Computed values

compound & symmetry & system & experiment & functional & remark & result \\
\hline
monoclinic LaScAg₂O₄ & P2/m & periodic 1/1 multilayer & - & PBEsol & doubtful & conduction-band effective mass 0.57 m0 \\
rhombohedral Ni₃SeS & R32 & periodic 2/2 multilayer & - & PBE & doubtful: it includes the strain energy of another functional's geometry & formation energy -0.3 eV per atom \\
hexagonal TiZrN₂ & P-6m2 & - & - & MACE-MPA-0 (machine-learned potential) & - & atomic volume 11 Å³/atom \\
Ca2Mg2As2IBr & Pmm2 & 1 + 1 superlattice & - & PBEsol & - & density 2.975 g cm⁻³; mean NN distance 2.695 Å; lattice parameter a 4.542 Å; cell length b 4.715 Å; lattice parameter c 12.65 Å; mean I–neighbor distance (4 nearest neighbors) 3.097 Å \\
WSSe & - & sheet, two layers, parallel, Se over S & - & PBE+D3(BJ) & - & interlayer binding energy Eb of the two sheets 0.370 J/m² \\
orthorhombic RhSi & - & - & RhSi (P213): formation enthalpy -122.17 kJ/mol & r²SCAN & - & formation energy -0.8 eV per atom \\
rutile HfO₂ & - & - & HfO2 (P21/c): volume 11.53 Å³/atom (diffraction) & PBEsol & - & atomic volume 12 Å³/atom \\
Ga3SbAs2 & P3m1 & - & - & PET-OMAD-S (machine-learned potential) & - & formation energy -0.2 eV per atom \\
orthorhombic KTlPb₂I₆ & Amm2 & periodic 1/1 multilayer & - & LDA & - & conduction-band effective mass 0.33 m0 \\
C15 HfZn₂ & Fd-3m & - & - & PBEsol & doubtful & average DOS within approximately ±0.4 eV of the Fermi level 0.911 states/eV per atom \\
orthorhombic MnFe₃Pt₂Co₂ & Amm2 & - & - & LAK & doubtful: it includes the strain energy of another functional's geometry & formation energy -0.2 eV per atom \\
cubic AlSbO₃ & Pm-3m & - & - & mBJ & - & conduction-band effective mass 0.21 m0 \\
monoclinic MgCdSeS & Pc & periodic 2/2 multilayer & - & HSE06@PBE & - & theoretical energy band gap 2.6 eV \\
InGaSeTe & - & atomically thin sheet, bilayer, 180° twist, Te on top of Se & - & PBE+D3(BJ) & - & interlayer binding energy Eb of the two sheets 0.188 J/m² \\
TaS₂ & - & atomically thin sheet & - & PBE+D3(BJ) & - & formation energy -1.1 eV per atom \\
Hf2PtGa & Pmmm & - & - & r²SCAN & - & formation energy -0.7 eV per atom \\
orthorhombic InGa₂N₃ & Imm2 & - & - & PET-MAD-S 1.6 (machine-learned potential) & - & atomic volume 13 Å³/atom \\
trigonal GaBP₂ & P3m1 & - & - & PET-OMAD-S (machine-learned potential) & - & atomic volume 16 Å³/atom \\
orthorhombic AlGaPAs & Pmm2 & periodic 1/1 multilayer & - & HSE06@PBE & - & theoretical energy band gap 1.9 eV \\
WSeTe & - & sheet, two layers, turned 180°, Te over W & - & LDA & doubtful & E_vac − E_CBM 4.8 eV \\
PbBr₂ & - & atomically thin sheet, 2L, parallel orientation, Br eclipsing Br & - & rev-vdW-DF2 & - & interlayer binding energy Eb of the two sheets 0.096 J/m² \\
CuCo2Ge2 & Pmma & - & - & PBE & - & lattice parameter a 5.011 Å; cell length b 3.875 Å; lattice parameter c 6.678 Å; density 8.366 g cm⁻³; mean NN distance 2.415 Å \\
monoclinic In₂IBr & C2/m & periodic 2/2 multilayer & - & r²SCAN & - & atomic volume 35 Å³/atom \\
HfSSe & - & sheet, two layers, parallel, S over Hf & - & PBEsol & doubtful & E_vac − E_CBM 5.3 eV \\